Calculated properties

Within HSEsol, a (10$\bar{1}$0) slab of hexagonal Sc$_2$S (scandium sulfide) (P6$_3$/mmc) (11.9 Å film) is found to have a WF of 2.82 eV. tetragonal LaIr$_2$Ge$_2$ (lanthanum iridium germanide) (P4/nmm) was studied in PET-MAD-S 1.6 (machine-learned potential), where its mean atomic volume equals 18.6 A^3/atom. Within HISS, orthorhombic intermetallic Fe$_3$Ir(100) surface (Pmmn) (6.0 Å film) is found to have a calculated band-gap energy of 0.00 eV. Within HSE12s, B substituting for Si in NaInSi2O6 (C2/c) (1 in 8) is found to have a calculated ε(lowest unoccupied) − ε(highest occupied) of 3.465 eV, a total magnetic moment per cell of 1 Bohr magnetons and a largest local magnetic moment (spin contribution) of 0.697 Bohr magnetons. Zn4STe3 (I-42m) was studied in r2SCAN, where its calculated band-gap energy equals 1.77 eV. orthorhombic intermetallic Ba$_4$MgZnBi$_4$ (I222) was studied in PBEsol, where its m$_h$* (harmonic average over directions) equals 0.187 mₑ and its mixing enthalpy with respect to Ibam Ba$_2$MgBi$_2$ and Ibam Ba$_2$ZnBi$_2$ equals 5.070 meV/atom. RhCoP (P4/nmm) was studied in r2SCAN, where its calculated band-gap energy equals 0.00 eV. A neutral Hf-on-Nb antisite in Hf3TiNbN5 (R3m) (40-atom cell) was studied in PBEsol, where its density of states N(E) averaged over approximately E$_F$ ± 0.4 eV equals 0.346 states/eV per atom. Within TPSSh, Cd on the Na site (CdNa) in rhombohedral sodium niobate (R3c) (1 in 8) is found to have a calculated maximum gap around the Fermi energy of 2.733 eV, a calculated ε(lowest unoccupied) − ε(highest occupied) of 0.000 eV, a total magnetic moment per cell of 1 Bohr magnetons and a largest local magnetic moment (spin contribution) of 0.181 Bohr magnetons. When NaNbO3 (Pbcm) is measured, the optical gap is 3.5 eV (at an unstated temperature, by electron energy-loss spectroscopy, on a polycrystal). Within LDA, a (100) slab of CaCo$_2$P$_2$ (calcium cobalt phosphide) (about 8 Å thick (on the ordered crystal's own axes), with Ba for the outermost Ca) is found to have a density of states N(E) averaged over approximately E$_F$ ± 0.2 eV of 0.762 states/eV per atom. Within r²SCAN+D3(BJ), triclinic CdAlCl$_4$ (cadmium aluminum chloride) (P$\bar{1}$) is found to have a mean atomic volume of 26.7 A^3/atom. Within PBEsol, a neutral Ga vacancy (VGa) (site 1 of 2) in triclinic MgGa$_2$Se$_2$Te$_2$ (P1) (35-atom cell) is found to have a calculated ε(lowest unoccupied) − ε(highest occupied) of 0.260 eV. Sn on the As site (SnAs) (site 2 of 2) in monoclinic Ga$_6$P$_3$As$_2$Sb (Cm) (1 in 6) was studied in LDA (remark: doubtful: it includes the strain energy of another functional's geometry), where its substitution energy equals 1.41 eV. SrCa3Sn2O8 (Amm2) was studied in RPA@r²SCAN (remark: doubtful: the cell and its end members may not have kept one structure), where its mixing enthalpy with respect to I4/mmm Sr$_2$SnO$_4$ and I4/mmm Ca$_2$SnO$_4$ equals 4.691 meV/atom. Within PBEsol+DMFT, P on the B site (PB) in tetragonal dicobalt boride (I4/mcm) (12.5% P) is found to have a largest long-lived d-shell local moment in the paramagnetic state of 0.478 Bohr magnetons and a highest instantaneous on-site magnetic moment of the d electrons of 1.502 Bohr magnetons. Within r²SCAN+SOC, Ag on the Au site (AgAu) (8-fold site) in tetragonal intermetallic Ba$_3$LaAu$_4$ (P4/mmm) (1 in 16) is found to have a density of states N(E) averaged over approximately E$_F$ ± 0.4 eV of 0.720 states/eV per atom. Within SG4, Pt on the Ru site (PtRu) (4-fold site) in monoclinic intermetallic Y$_3$Ru$_3$Ga$_8$ (C2/m) (1 in 6) (remark: doubtful: it includes the strain energy of another functional's geometry) is found to have a substitution energy of -1.40 eV. Within PBEsol, a neutral Se vacancy (VSe) (next to 6 Mg) in trigonal MgScSe$_2$ (magnesium scandium selenide) (P$\bar{3}$m1) (36-atom cell) is found to have a density of states N(E) averaged over approximately E$_F$ ± 0.4 eV of 0.381 states/eV per atom. Ir7NiGe4 (C2/m) was studied in r2SCAN, where its density of states N(E) averaged over approximately E$_F$ ± 0.4 eV equals 0.566 states/eV per atom. Within PBEsol, rhombohedral NaRhSe$_2$ (sodium rhodium selenide) (R3m) is found to have a bulk modulus of 60 GPa. Within HSEsol, orthorhombic Cd$_4$HgS$_4$Te (Imm2) is found to have a CBM effective mass of 0.11 mₑ. A (001) slab of monoclinic ScGa$_2$AlO$_6$ (scandium gallium aluminum oxide) (C2/c) (7.7 Å film) was studied in LDA, where its calculated smallest direct gap equals 2.514 eV. Within optB88-vdW, tetragonal intermetallic Fe$_4$Pd$_5$(110) surface (I4/mmm) (11.3 Å film) (remark: doubtful: it includes the strain energy of another functional's geometry) is found to have a surface energy of 2.28 J m-2. A neutral H interstitial ($\mathrm{H_{i}}$) in orthorhombic ScCoH$_3$ (scandium cobalt hydride) (Cmcm) (40-atom cell, from the pure elements) was studied in r2SCAN (remark: doubtful: it includes the strain energy of another functional's geometry), where its formation energy equals 0.38 eV.